InGaAl2N4 [Pmm2] | PBE | volume: 11.8 Å³/atom
L12 FeNi3, -1.5% biaxial strain in the (001) plane | PBE | volume: 10.9 Å³/atom; vs experimental value: unstrained FeNi3 (Pm-3m): volume = 11.14 Å³/atom (diffraction)
MgCd2Zn3O6 [Cm], +3.6% biaxial strain in the (100) plane | MACE-MPA-0+D3(BJ) (machine-learned potential) | volume: 13.8 Å³/atom
monoclinic Ti3HfO8 [C2/m] | PET-OMat-S (machine-learned potential) | volume: 11.2 Å³/atom
La3TiAl2O9 [Cmmm] | PBEsol | volume: 11.2 Å³/atom
orthorhombic TiZrSrBaO6 [Pmm2], +1.5% biaxial strain in the (001) plane | r²SCAN | volume: 13.9 Å³/atom
pyrochlore Ti2Lu2O7 [Fd-3m], at 4 GPa | PET-MAD-S 1.6 (machine-learned potential) | volume: 11.1 Å³/atom
Sr2VSnS6 [P-3m1], at 6 GPa | PET-OMat-S (machine-learned potential) | volume: 20.8 Å³/atom
orthorhombic Re3C [Cmcm] | r²SCAN | volume: 12.3 Å³/atom
orthorhombic Mo3SnTe8 [Pmm2] | rVV10 | volume: 28.3 Å³/atom
tetragonal Co6WTa [P4/mmm], -2.4% uniaxial strain along [110] | PET-OMat-S (machine-learned potential) | volume: 11.7 Å³/atom
FeCdSb2S2 [Pm] | SevenNet-l3i5 (machine-learned potential) | volume: 21.0 Å³/atom
trigonal ZrHf2Se6 [P-3m1] | PBE+D3(BJ) | volume: 24.3 Å³/atom
spinel Al2CdS4 | SevenNet-0+D3(BJ) (machine-learned potential) | volume: 19.3 Å³/atom; vs experimental value: Al2CdS4 (I-4): volume = 22.82 Å³/atom (diffraction)
tetragonal Zn3S2Se [I-4m2], -1.5% biaxial strain in the (001) plane | WC | volume: 19.9 Å³/atom
ZnIn2SnO6 [P-6m2], at 15 GPa | PET-OMAD-S (machine-learned potential) | volume: 11.7 Å³/atom